First-principles data

We ran r2SCAN+U on Ni₃MnO₆ (R3, No. 146) and found that its volume is 9 Å³/atom.

We ran hybrid DFT (HSE06) on Y6MoO12 (R-3) and found that its volume is 13 Å³/atom.

We ran DFT (r2SCAN) on Ga₂BAs₃O₁₂ (P6₃/m, No. 176) and found that its volume is 12 Å³/atom.

When strontium metatantalate (P4/mmm, No. 123) is calculated with DFT (r2SCAN), the volume is 14 Å³/atom. Measurements on SrTa2O6 (Pnma) find a volume of 13.12 Å³/atom (diffraction).